spinel Fe2GeO4 by r2SCAN+U => spin magnetic moment of Fe 3.48 Bohr magnetons; vs measured: ordered moment = 4.05 μB (for Fe, 1.8 K, neutron powder diffraction)